First-principles data

Crystal, Symmetry, Functional, Calculated band gap [eV], lab value
monoclinic Hf2N5Sc3, C2/m, DFT (r2SCAN), 0.00, -
tetragonal Ca2Cl3NaNi, P4/mmm, hybrid DFT (HSE06), 2.11, -
orthorhombic O5TiY2, Pnma, hybrid DFT (HSE06), 5.25, -
orthorhombic BeSi3Ta3V2, Pnma, DFT (r2SCAN), 0.00, -
Cu2In2Se3S, C2, hybrid DFT (HSE06), 0.88, "CuInSe1.5S0.5 (alloy, I-42d): band gap = 1.1 eV (film, 295 K, optical transmission)"
monoclinic Ba3Hf2O8, C2/m, hybrid DFT (HSE06), 5.02, -
monoclinic N3SbZn2, C2/m, r²SCAN+rVV10, 1.15, "N3SbZn2 (alloy, P63mc): band gap = 1.55 eV (film, 4.25 K, near-band-edge photoluminescence)"
monoclinic GeNaS3Y, P21/m, r²SCAN+rVV10, 1.87, -
Ba3BiO, Pm-3m, r²SCAN+rVV10, 0.00, -
monoclinic N11O7ScTi4Zn12Zr, Pc, hybrid DFT (HSE06), 3.39, -
Ca7Sc2O10, P-1, hybrid DFT (HSE06), 5.42, -
trigonal In2Mg2S4Se, P-3m1, HSE06 with spin-orbit coupling, 1.20, -